Q: What does PBE+D3(BJ) give for PtTe (#166) (biaxial ε<sub>∥</sub> = +2%, (0001) plane)?
A: The volume is 22.7 Å3/atom.
When unstrained PtTe (R-3m) is measured, the volume is 22.65 Å³/atom (diffraction).

Task: estimate the GFN1-xTB (tight binding) result for SnGe3 (P-3m1).
Answer: volume 26.3 Å3/atom

Q: What does r²SCAN give for MgSnSiO<sub>5</sub> (#38) (+2.4% uniaxial deformation along [001], cell otherwise fixed)?
A: The computed minimum direct energy gap is 3.080 eV.

Task: estimate the PBE+U+D3 result for NaCu<sub>3</sub>OS (#160).
Answer: conduction-band effective mass 1.54 m_e

Q: What does GGA-PBEsol give for Hg<sub>4</sub>SSe<sub>3</sub> (#156)?
A: The elastic stiffness constant C<sub>44</sub> is 11.86 GPa, the Poisson's ratio (Voigt–Reuss–Hill average) is 0.378, the longitudinal sound speed in the polycrystalline material is 3.008 km s⁻¹, the polycrystalline transverse sound velocity is 1.331 km s⁻¹ and the Debye temperature Θ<sub>D</sub> from the average sound velocity is 147.0 K.

Task: estimate the GGA-PBE result for Mo<sub>2</sub>CuAl<sub>5</sub> (#123).
Answer: formation energy per atom -0.27 eV atom⁻¹

Task: estimate the vdW-DF-cx result for KNaCr2Se4 (C2/m) (spins alternating (010) planes).
Answer: volume 21.9 Å3/atom

Q: What does GGA-PBE give for NbW<sub>3</sub>Se<sub>8</sub> (#25)?
A: The N(E) within ~0.4 eV of E<sub>F</sub> is 0.255 states/eV per atom.